Calculated properties

Experimentally, TaPb2ScO6 (Fm-3m) has a = 8.136 Å (powder X-ray diffraction). According to DFT-HSE06, cubic TaPb$_2$ScO$_6$ (Fm-3m) has a lattice parameter a of 8.130 angstrom, a mass density of 9.100 g/cm3, a mean nearest-neighbor separation of 2.169 angstrom, a minimum first-shell coordination distance d$_{min}$ of Ta of 1.979 angstrom and a maximum first-shell Ta–neighbour separation r$_{max}$ of 1.979 angstrom.

Experimentally, unstrained KNbO3 (R3m) has a highest zone-centre phonon of 600 cm⁻¹ (A1(TO) frequency). According to DFT-PBEsol, rhombohedral KNbO3 (R3m) (+2% biaxial strain in the (10-10) plane, other dimensions held) (remark: without LO-TO splitting) has a highest optical phonon frequency at Γ of 586 cm-1.

At the DFT-r2SCAN level, monoclinic Hf$_2$Ag$_4$Se$_5$S (Pm) (remark: doubtful: it includes the strain energy of another functional's geometry) shows a ΔH$_f$ of -0.8 eV per atom.

According to DFT-PBEsol, trigonal Al$_2$In$_2$NAs$_3$ (P3m1) has a reflectance at 589 nm of 33.03 %, an index of refraction at 589 nm of 3.634, an extinction coefficient k at 589 nm of 0.479, an index of refraction at 193 nm of 1.349 and an extinction coefficient k at 193 nm of 2.417.

At the DFT-r2SCAN level, orthorhombic AlScGa$_4$Y$_2$N$_8$ (Amm2) (ε_[001] = -1%, uniaxial) shows an average volume per atom of 13 Å3/atom.

According to DFT-PBEsol, orthorhombic SnBa (Cmcm) has a ΔH$_f$ of -0.8 eV per atom.

At the HLE17 level, a two-dimensional (2D) nanosheet of Ga$_2$TeSe (remark: doubtful) shows an electron affinity (EA) of 5.3 eV.

According to DFT-r2SCAN, PNbO4 (C2/c) has an average volume per atom of 14 Å3/atom.